Computed values

| Crystal | Symmetry | System | Method | Remark | Electron affinity χ [eV] | lab value |
|---|---|---|---|---|---|---|
| ordered In0.5Ga0.5P0.5As0.5(11-20) slab | R3m | 4.1 Å film | DFT-PBEsol | - | 3.7 | - |
| 3C-carborundum(110) slab | - | 13.9 Å film, hydrogen-capped | DFT (LDA) | - | 3.6 | - |
| InGaNAs(11-20) slab | R3m | 7.4 Å film | DFT (LDA) | - | 4.7 | - |
| ordered W0.5Mo0.5S2 | Pm | 2D slab, 4 layers | HSE06@PBE | doubtful | 4.0 | - |
| ZnSe (zinc monoselenide) | - | (110) facet, 4.0 Å film | PBE+D3 | - | 3.2 | electron affinity 4.12 eV ((110) face, photoemission ionisation energy minus band gap) |
| Ca2VN3(001) slab | C2/c | 11.5 Å film | DFT-r2SCAN | - | 2.7 | - |
| ordered Hf0.8Ti0.2Se2 | C2/m | 2D slab, 2 layers | DFT (LDA) | - | 5.6 | - |
| YAlO3 (yttrium monoaluminate) | R-3c | (11-20) facet, 7.9 Å film | HSE06@PBE | - | 2.1 | - |